Computed values

crystal; symmetry; case; measured; method; result
Ba2Cu4ThO8; Cmmm; -; -; r²SCAN; bulk modulus B0 124 GPa
MgCdSeS; P3m1; -; -; HSE06; net magnetic moment μ 0.0 μ_B/atom
triclinic NaNd(SO₄)₂ (001) surface; P1̄, triclinic; -; -; the study of adsorption in HSE06 (starting from r2SCAN's structures); "ΔE_ads(H₂O) at the HSE06 level -0.83 eV; ΔE_ads(NH₃) at the HSE06 level -1.01 eV; ΔEad(H₂O) − ΔEad(NH₃) from hybrid DFT (HSE06) 0.18 eV"
cubic LiSiB; F4̄3m, cubic; -; -; HSE06; formation energy -0.2 eV per atom
Ag2CdSnSe2S2; C2; -; -; r2SCAN+rVV10; "ρ 5.39 g/cm3; decomposition energy (negative if stable) 20 meV/atom; cohesive energy (E_coh) 3.23 eV per atom"
Sr2NiSi; R3m; -; -; r²SCAN; bulk modulus B0 25 GPa
monoclinic BaSi(PO₄)₂; C2/m, monoclinic; -; -; r2SCAN+U ΔSCF, scaled to measurement; predicted lowest Ce³⁺ 4f → 5d excitation energy 4.07 eV
tetragonal Cu₂CdSnTe₄; I4̄2m, tetragonal; -; -; r2SCAN+rVV10; "calculated Eg^dir 0.19 eV; calculated band gap with SOC 0.00 eV"
rhombohedral La₃O₃Se; R3̄, rhombohedral; -; -; r2SCAN+rVV10; volume 22 Å^3/atom
cubic Fe₇PtN₂; Fm3̄m, cubic; -; -; r²SCAN; net magnetic moment μ 1.9 μ_B/atom
Ca5Ni9P7; P-6; -; -; r²SCAN; "G 40 GPa; elastic modulus (E) 102 GPa"
orthorhombic BaAl₂Te₂Se₂; Cccm, orthorhombic; -; -; r2SCAN+rVV10; volume 32 Å^3/atom
cubic Zr₆Cu₁₆Al₇ (311) surface; Fm3̄m, cubic; -; -; r²SCAN; surface energy σ 2.1 J/m^2
tetragonal ordered In₀.₇₅Ga₀.₂₅Sb; I4̄2m, tetragonal; -; -; r2SCAN+rVV10; "ρ 5.67 g/cm3; decomposition energy (negative if stable) 5 meV/atom; cohesive energy (E_coh) 2.97 eV per atom"
tetragonal La₄SnTe₃ (110) surface; I4/mmm, tetragonal; -; -; the study of adsorption in HSE06 (starting from r2SCAN+rVV10's structures); hybrid-DFT (HSE06) adsorption energy for *H -0.90 eV
rhombohedral Fe₃Te₄; R3̄, rhombohedral; -; -; r²SCAN; volume 23 Å^3/atom
NbBe4; I4/mmm; (102) surface; -; r²SCAN; work function Φ 4.8 eV
tetragonal La₄YN₅; I4/m, tetragonal; -; -; r²SCAN; calculated energy gap 0.2 eV
tetragonal CaMg₂₈Cd₂ZnO₃₂; I4/mmm, tetragonal; -; -; r2SCANh; formation energy -2.8 eV per atom
BiNi2Te2; P63/mmc; (0001) surface, no spin; -; optB86b-vdW; surface energy σ 0.3 J/m^2
La3As2Se; Immm; -; -; r2SCAN+rVV10; net magnetic moment μ 0.0 μ_B/atom
triclinic KLiS₂O₇; P1̄, triclinic; -; -; DD-r2SCANH; calculated energy gap 10.7 eV
Th3Pd2Si4; C2/m; -; -; r²SCAN; "ρ 8.95 g/cm3; decomposition energy (negative if stable) -22 meV/atom; cohesive energy (E_coh) 5.93 eV per atom; density of states at the Fermi energy 0.40 per eV per atom"
kagome-staircase Ni₃V₂O₈; -; -; -; r²SCAN; "elongation of the Wulff polyhedron 1.07; flatness of the crystal's equilibrium form 1.029; surface area fraction of the dominant form on the equilibrium crystal shape 35 %; average surface energy of the equilibrium crystal shape 1.09 J/m^2; energy of formation of a 5 nm nanocrystal -1.880 eV per atom; sphericity (Wulff construction) 0.95"
hexagonal GdNi₄B (112̄2) surface; P6/mmm, hexagonal; -; -; r²SCAN; work function Φ 3.9 eV
monoclinic Y₅HfN₆; C2/m, monoclinic; -; -; r2SCAN+rVV10; "G 142 GPa; elastic modulus (E) 342 GPa"
hexagonal YMgAu (112̄1) surface; P6̄2m, hexagonal; -; -; RPBE; adsorption energy of atomic oxygen at the GGA-RPBE level -2.99 eV
hexagonal Tm₅In₃ (112̄2) surface; P6₃/mcm, hexagonal; -; -; r²SCAN; work function Φ 3.5 eV
tetragonal Nb₅Sb₄; I4/m, tetragonal; -; volume 21.02 Å³/atom (diffraction); r2SCAN+rVV10; volume 21 Å^3/atom
Sc4Bi3Te; Cmmm; interstitial Ne; -; r2SCAN+rVV10; "binding energy (BE) of one additional Ne atom -2.88 eV; ΔV on adding one Ne atom 20.5 Å³; Δμ_tot of the cell upon incorporation of a single Ne atom 0.00 μB"
monoclinic Pt₁₁GaGe₂₄; P2/m, monoclinic; -; -; r²SCAN; formation energy -0.3 eV per atom
orthorhombic ZnMo₂Re₂S₈; Imm2, orthorhombic; -; -; r2SCAN+rVV10; calculated energy gap 1.3 eV